Computed values

formula, space group, system, method, remark, result, expt.
trigonal TiSSe, "P3m1, trigonal", -, PBE+D3(BJ), -, lattice constant a 3.419 Å; lattice constant c 17.16 Å; density 4.556 g/cm³; mean distance to the nearest neighbour 2.450 Å; mean spacing of the layers 5.721 Å, -
wurtzite HgSe, "P6_3mc, hexagonal", "(10-10) surface plane, 15.1 Å slab", hybrid DFT (HSE06), -, calculated band gap 0.8 eV, bulk HgSe (F-43m): band gap = 0.0 eV (zero-gap material)
orthorhombic Cu2GeSe3, "Imm2, orthorhombic", -, PET-OMAD-S (machine-learned potential), -, volume 21 Å³ per atom, "Cu2GeSe3 (Cc): volume = 21.48 Å³/atom (293 K, diffraction)"
cubic Cr4MgCaO8, "F-43m, cubic", -, DFT (r2SCAN), not the ground state, net moment 0.9 μB per atom, -
BN, -, "Ge-for-N substitution (Ge(N)) in a sheet, substitution level 1/16", DFT (r2SCAN), -, ionization potential 5.4 eV, -
GaAs, -, "(110) surface plane, 16.3 Å slab", HSE06@PBE, -, calculated band gap 1.3 eV, "bulk GaAs (zincblende, F-43m): band gap = 1.42 eV (300 K, spectroscopic ellipsometry)"
LaAlO3, I4/mcm, "neutral La vacancy, 40-atom cell", DFT (PBE), "doubtful: the moment doesn't fit the electron count, so bands are partly filled on this k-mesh", calculated widest gap near the Fermi level 3.938 eV; calculated gap between filled and empty levels 0.000 eV, "undoped LaAlO3 (perovskite, R-3c): band gap = 5.6 eV"
SnSi7Ge8, I-4m2, "neutral Ge-on-Si antisite (site 1 of 2), 32-atom cell, from the pure elements", DFT (PBE), doubtful: it includes the strain energy of another functional's geometry, defect formation energy 0.0 eV, -
trigonal Ga3InTe2Se2, "P3m1, trigonal", "Sn-for-In substitution (Sn(In)), x_Sn = 25%", DFT (LDA), -, calculated gap between filled and empty levels 0.000 eV, -
cubic AlZr3, "Pm-3m, cubic", -, MACE-MPA-0 (machine-learned potential), -, volume 21 Å³ per atom, volume = 21.18 Å³/atom (diffraction)
MgO, -, "(110) surface plane, 7.4 Å slab", LAK, -, ionization potential 4.9 eV, MgO (Fm-3m): ionisation energy = 6.7 eV (MIES)
tetragonal Mg3H2Cl4, "I4/mmm, tetragonal", "(100) surface plane, 7.3 Å slab", revPBE+D3(BJ), -, ionization potential 7.6 eV, -